Calculated properties

Calculations on β-Sn with GFN1-xTB (tight binding) yield an average volume per atom of 22.2 A^3/atom. Experiment gives it a volume of 27.06 Å³/atom (298 K, diffraction).

Calculations on Mg2GeO4 in P-3m1 with MACE-MPA-0 (machine-learned potential) yield an arithmetic mean of the Voigt and Reuss shear moduli of 57.10 GPa, an aggregate Young's modulus Y (VRH) of 145.7 GPa, a C11 of 159.9 GPa, a C12 of 72.63 GPa, a C13 of 56.80 GPa and a C33 of 308.1 GPa. Experimentally, Mg2GeO4 (spinel, Fd-3m) has a shear modulus of 110 GPa (single crystal, 298 K).

Calculations on K₂ReCl₃Br₃ in R3m with DFT-PBE yield a lattice parameter a of 7.377 Å, a c lattice constant of 17.87 Å, a mass density of 3.611 g/cc and a mean nearest-neighbour distance of 2.705 Å.

Calculations on HfNiGe2Si2 in F222 with MACE-MPA-0 (machine-learned potential) yield an average volume per atom of 15.5 A^3/atom.

With PBE+D3(BJ), we obtain for TaTe₂ in R-3m (+1.5% [11-20] uniaxial strain) (remark: without LO-TO splitting) a top zone-centre optical mode of 219 cm^-1.

With DFT-PBE, we obtain for PdCo₃ in R-3m ((0001)-plane biaxial strain: -2.25%) a N(E) within ~0.2 eV of E_F of 1.115 states/eV per atom, an average v_F of 3.034 10⁵ m/s, a spin polarization near the Fermi level of -69.95 %, a largest on-site spin moment of 1.750 μB and a mean in-plane stress (negative in compression) of -10.33 GPa.

Calculations on Nb2Mo2CP3 in P3m1 with DFT-PBEsol yield a N(E) within ~0.2 eV of E_F of 0.306 states/eV per atom.

Calculations on CSi₃ in Cm with DFT-PBEsol yield a ΔH_f of 0.34 eV atom⁻¹.